Task: estimate the r2SCAN meta-GGA result for AlScY$_2$O$_6$(11-20) (space group #148) (8.2 Å thick).
Answer: mean nearest-neighbor separation 1.968 angstrom, film thickness t from the outermost nuclear positions 7.209 angstrom and min. internuclear distance 1.822 angstrom

Q: What does HSE06 hybrid DFT give for BiOsSe (space group #14)?
A: The V/N is 21 Å3/atom.

Task: estimate the r2SCAN meta-GGA result for ordered Cs$_{0.5}$Li$_{0.5}$Cl(001) (space group #129) (9.4 Å thick).
Answer: ionization potential (IP) 6.3 eV

Q: What does HSE06 hybrid DFT give for a neutral aluminum-site vacancy ($\mathrm{V_{Al}}$) (next to 8 Al and 4 Mo) in Al$_{12}$Mo$_2$NbTi (space group #139) (32-atom cell, chemical potentials of the pure elements) (remark: doubtful: it includes the strain energy of another functional's geometry)?
A: The formation energy is 0.9 eV.

Task: estimate the HSE06 hybrid DFT result for a cobalt atom occupying an iridium lattice site ($\mathrm{Co_{Ir}}$) in NiIrNbMg (space group #216) (site fraction 1/8).
Answer: DOS within ~0.4 eV of E$_F$ 0.633 states/eV per atom

Task: estimate the HSE06 hybrid DFT result for a strontium atom occupying a barium lattice site ($\mathrm{Sr_{Ba}}$) (10-fold site) in BaHBr$_2$ (space group #10) (site fraction 1/8).
Answer: calculated largest energy gap near the Fermi level 5.796 eV and calculated occupied-unoccupied gap 5.796 eV

Task: estimate the HSE06 hybrid DFT result for HgCu$_2$SiS$_2$Te$_2$ (space group #42).
Answer: formation energy per atom -0.3 eV per atom

Q: What does r2SCAN-L give for a gallium atom occupying a platinum lattice site ($\mathrm{Ga_{Pt}}$) in Ni$_4$PtFe$_3$ (space group #139) (site fraction 1/4) (remark: doubtful: it includes the strain energy of another functional's geometry)?
A: The substitutional energy is 0.0 eV.

Q: What does HISS give for a N-on-P substitution (N_P) (site 2 of 2) in monoclinic Hg₂Ge₂P₃As (space group C2, No. 5) (site fraction 1/12)?
A: The calculated largest energy gap near the Fermi level is 0.994 eV and the calculated occupied-unoccupied gap is 0.994 eV.

Task: estimate the DFT (PBEsol) result for VTi$_2$Ge$_2$(101) (space group #127) (10.8 Å thick).
Answer: surface energy per unit area 2.3 J/m^2

Task: estimate the rVV10 result for a bismuth atom occupying a molybdenum lattice site ($\mathrm{Bi_{Mo}}$) (site 2 of 2) in Mo$_3$TaSe$_8$ (space group #44) (site fraction 1/6).
Answer: DOS within ~0.4 eV of E$_F$ 0.552 states/eV per atom

Q: What does DFT (PBEsol) give for a chlorine atom occupying a nitrogen lattice site ($\mathrm{Cl_{N}}$) in NiLaN (space group #131) (site fraction 1/8)?
A: The DOS within ~0.4 eV of E$_F$ is 0.574 states/eV per atom.

Q: What does r2SCAN meta-GGA give for a neutral oxygen-site vacancy ($\mathrm{V_{O}}$) in MnO$_2$ (space group #58) (24-atom simulation cell, O-rich chemical potentials) (remark: doubtful: it includes the strain energy of another functional's geometry)?
A: The formation energy is 3.1 eV.

Q: What does DFT (PBEsol) give for BiAu$_4$Pd$_4$ (space group #139)?
A: The DOS within ~0.2 eV of E$_F$ is 0.365 states/eV per atom, the isotropic shear modulus μ (Hill approximation) is 34.02 GPa, the Young's modulus E in the Hill approximation is 95.55 GPa, the elastic constant C$_{11}$ is 230.3 GPa, the elastic constant C$_{12}$ is 116.0 GPa and the elastic constant C$_{13}$ is 152.6 GPa.

Task: estimate the r2SCAN meta-GGA result for GaHg$_2$AgS$_4$ (space group #121).
Answer: V/N 24 Å3/atom

Q: What does r2SCAN meta-GGA give for Rh substituting for Pt (next to 12 Pt) in Pt7Cu (space group Fm-3m) (1 in 28)?
A: The substitutional energy is -0.1 eV.

Task: estimate the r2SCAN+D3(BJ) result for Cl substituting for Se (site 1 of 2) in ε-InSe (space group P-6m2) (1 in 16) (remark: doubtful: the moment doesn't fit the electron count, so bands are partly filled on this k-mesh).
Answer: calculated largest energy gap near the Fermi level 0.640 eV and calculated occupied-unoccupied gap 0.000 eV
Measurements on undoped InSe (P-6m2) find a band gap of 1.31 eV (4 K, near-band-edge photoluminescence peak).

Task: estimate the SOGGA result for NiPt$_3$Fe$_4$ (space group #123).
Answer: DOS within ~0.2 eV of E$_F$ 0.706 states/eV per atom, spin polarisation in the vicinity of the Fermi level -44.56 % and largest single-site spin moment (m$_{max}$) 2.830 μB

Q: What does HSE06 hybrid DFT give for Pb7S2Se2Te3 (space group P-1)?
A: The V/N is 31 Å3/atom.

Q: What does mBEEF give for ordered Cd$_{0.2}$Zn$_{0.8}$Se$_{0.6}$Te$_{0.4}$ (space group #44) (remark: doubtful: it includes the strain energy of another functional's geometry)?
A: The formation energy per atom is -0.6 eV per atom.

Task: estimate the HSE06 hybrid DFT result for MoW$_3$Ta$_3$ (space group #8).
Answer: DOS within ~0.4 eV of E$_F$ 0.532 states/eV per atom

Q: What does rVV10 give for an oxygen atom occupying a chlorine lattice site ($\mathrm{O_{Cl}}$) (site 2 of 3) in MoSCl$_3$ (space group #2) (site fraction 1/24)?
A: The total spin moment per cell is 7 μB and the largest single-site spin moment (m$_{max}$) is 0.736 μB.

Task: estimate the r2SCAN meta-GGA result for Rb substituting for Ba in Ba2TlNbO6 (space group R-3) (1 in 8).
Answer: cell length a 5.967 angstrom, lattice parameter c 14.57 angstrom, average bond length at the dopant site (12 nearest neighbors) 3.058 angstrom and lattice volume change on a per-atom basis 0.086 %

Task: estimate the vdW-DF-C09 result for a neutral iron-on-aluminum antisite defect ($\mathrm{Fe_{Al}}$) in AlFeF$_6$ (space group #148) (supercell size: 32 atoms).
Answer: total spin moment per cell 25 μB and largest single-site spin moment (m$_{max}$) 4.191 μB